Simulation summary

| Compound | Symmetry | System | Theory | Theoretical smallest direct gap [eV] | experiment |
|---|---|---|---|---|---|
| (100) Al5NP4 surface | #44 | 3.7 Å thick layer | HSE06@PBE | 3.290 | - |
| antimony(III) telluride | #166 | two-dimensional crystal, 2-layer-thick film | r2SCAN+D3(BJ) | 0.521 | - |
| (100) alpha-PbO2-type germania surface | - | 8.7 Å thick layer | HSE06@PBE | 3.565 | bulk GeO2 (rutile, P42/mnm): band gap 4.68 eV (10 K, optical absorption) |
| TiGeO4 | Cmmm | - | HSE06 | 2.860 | - |
| lithium tellurite | #15 | two-dimensional crystal, 2-layer-thick film | HSE06@PBE | 4.901 | - |
| cubic SrF2 | Fm-3m | (111) surface, 13.5 Å film | HSE06@PBE | 8.407 | - |
| InTe | R3m | sheet, 1 layer | PBE | 1.655 | InTe (P63/mmc): band gap 2.1 eV (film, 1 layer, scanning tunnelling spectroscopy) |
| (10-10) lutetium trifluoride surface | #164 | 6.7 Å thick layer | PBEsol | 6.571 | - |
| (11-20) ordered ZnSe0.5Te0.5 surface | #156 | 8.3 Å thick layer | HSEsol | 2.832 | bulk ZnSe0.5Te0.5 (alloy, F-43m): band gap 2.12 eV |
| titania(B) | #12 | (001)-oriented surface, 12.7 Å thick layer | PBEsol | 2.769 | bulk TiO2 (anatase, I41/amd): smallest direct gap 3.98 eV (experiment quoted from earlier work) |
| ordered Hf0.75Zr0.25S2 | #10 | - | PBE+D3(BJ) | 0.935 | - |
| Al3AsSb2 | #44 | - | PBEsol | 1.012 | - |